DFT (PBEsol) predicts that NbAsP in Cm (-1.5% axial strain in the [010] direction) has a maximum first-shell As–neighbour separation r_max of 3.339 Å and an average transverse strain of 0.320 %.

DFT (PBE) gives ZrMo₅N₆ in C2/m an enthalpy of formation of -0.61 eV/atom.

DFT (r2SCAN) predicts that LiBiI₄ in Imma ((001)-plane biaxial strain: -0.5%) has a volume per atom of 39.0 A^3/atom.

DFT (PBE) gives AuGeN in P63mc a mass density of 9.682 g/cm³, a mean NN distance of 2.232 Å, an a-axis length of 3.008 Å and an average nearest-neighbor distance at the 13-coordinate Au site of 3.116 Å.

MACE-MPA-0 (machine-learned potential) predicts that Ti₂MoN₃ in Immm has a bulk modulus K of 291 GPa.

BLYP gives TiCuAl₂ in R3m a DOS within ~0.2 eV of EF of 0.638 states/eV per atom and an average electron speed at the Fermi level of 3.072 10⁵ m/s.

DFT (LDA) gives CsTiOSe in Pmm2 an enthalpy of formation of -1.77 eV/atom.

SevenNet-0 (machine-learned potential) predicts that FeCo₂Ga in Cmmm has a bulk modulus K of 171 GPa.

DFT (PBEsol) gives PtAl in R3̄m a DOS within ~0.2 eV of EF of 0.271 states/eV per atom, an average electron speed at the Fermi level of 9.673 10⁵ m/s and a total energy with respect to the P213 structure of 261.7 meV per atom.

DFT (PBE) predicts that stishovite (SiO2) in P42/mnm (at 3 GPa) has a volume per atom of 8.0 A^3/atom. Experiment gives SiO2 (P42/mnm) at ambient pressure a volume of 7.79 Å³/atom (diffraction).

rev-vdW-DF2 predicts that TaMo₃S₅Se₃ in P3m1 ((0001)-plane biaxial strain: +1%) has a volume per atom of 19.5 A^3/atom.

r2SCAN+rVV10 gives Li₂VBiO₆ in R3 a hole effective mass mh* harmonically averaged over directions of 1.492 m₀.

LAK predicts that In₂GaAlP₄ in P3m1 has a volume per atom of 23.8 A^3/atom.

rVV10 predicts that W₂Se₃Te in Imm2 (Imm2 ordering, 29% unlike pairs) has an E_rel (reference: Imm2 ordering, 36% unlike pairs) of -0.310 meV per atom.

HSEsol predicts that As₂GaN₃ in Pm has a theoretical VBM–CBM gap of 0.00 eV.

DFT (PBEsol) gives AsTe in Fm-3m (-1% biaxial strain in the (001) plane) (remark: without LO-TO splitting) a highest Γ-point phonon frequency of 160 cm^-1.

DFT (PBE) predicts that SrPbSn2O6 in Amm2 has a maximum first-shell Sn–neighbour separation r_max of 2.112 Å.

HSE06@PBE predicts that thiogallate-type CdAl₂S₄ (at a pressure of 4 GPa) has a theoretical VBM–CBM gap of 4.21 eV. Experiment gives CdAl2S4 (I-4) at ambient pressure a band gap of 3.82 eV (single crystal, 295 K, transmittance and reflectance).

PET-OMat-S (machine-learned potential) predicts that Mg2Pb2TeSe3 in R3m (remark: without LO-TO splitting) has a highest Γ-point phonon frequency of 274 cm^-1.

MACE-MPA-0 (machine-learned potential) gives TiHf2NbO8 in Cmm2 a volume per atom of 12.2 A^3/atom.

DFT (PBEsol) gives CoAg in P3m1 a DOS within ~0.2 eV of EF of 0.580 states/eV per atom, an average electron speed at the Fermi level of 4.652 10⁵ m/s, a degree of spin polarisation around EF of -48.67 %, a largest on-site spin moment of 1.694 μ_B, a direction-averaged ωp of 6.322 eV and an ωp (basal plane) of 6.714 eV.

DFT (r2SCAN) gives Zn₂SeTe in R3m ((0001)-plane biaxial strain: -1%) a theoretical minimum direct band gap of 0.945 eV. Experimentally, unstrained ZnSe0.5Te0.5 (alloy, F-43m) has a band gap of 2.12 eV.

DFT (PBE) predicts that Be3Zn3S4Se2 in Cm (+0.5% uniaxial strain along [001]) has a hole effective mass mh* harmonically averaged over directions of 0.426 m₀, a strain energy per atom of 0.139 meV per atom and a uniaxial stress (tension positive) of 0.575 GPa.

DFT (PBEsol) gives tetragonal rutile SnO₂ a hole effective mass mh* harmonically averaged over directions of 1.384 m₀.

MACE-MPA-0 (machine-learned potential) gives VNbO₄ in Cmmm (+1.2% axial strain in the [100] direction) a strain energy per atom of 1.773 meV per atom and a uniaxial stress (tension positive) of 4.053 GPa.

DFT (r2SCAN) predicts that Mn₄N in Pm3̄m ((111)-plane biaxial strain: +2.4%) (remark: doubtful: it includes the strain energy of another functional's geometry) has a strain energy per atom of -62.78 meV per atom.

DFT (PBE) predicts that Hf₃Nb₃C₄ in P3m1 has a DOS within ~0.2 eV of EF of 0.489 states/eV per atom.

DFT (r2SCAN) gives HfW₃Si₃Ge in Pm a DOS within ~0.2 eV of EF of 0.398 states/eV per atom.

PET-OMat-S (machine-learned potential) predicts that antiperovskite MnFe₃N (-1% axial strain in the [110] direction) has a strain energy per atom of 0.455 meV per atom and a uniaxial stress (tension positive) of -1.398 GPa.

DFT (PBE) predicts that Li₂GeTeO₆ in R3 ((112̄0)-plane biaxial strain: -1.5%) has a volume per atom of 9.6 A^3/atom.

DFT (r2SCAN) gives LiAsF6 in R-3 a theoretical VBM–CBM gap of 6.61 eV.

DFT (r2SCAN) gives NbTi5C2N2 in C2 a mass density of 5.425 g/cm³, a mean NN distance of 2.099 Å, an a-axis length of 9.106 Å, a lattice parameter b of 5.290 Å, a c-axis length of 5.761 Å and a β (conventional cell) of 122.0 °.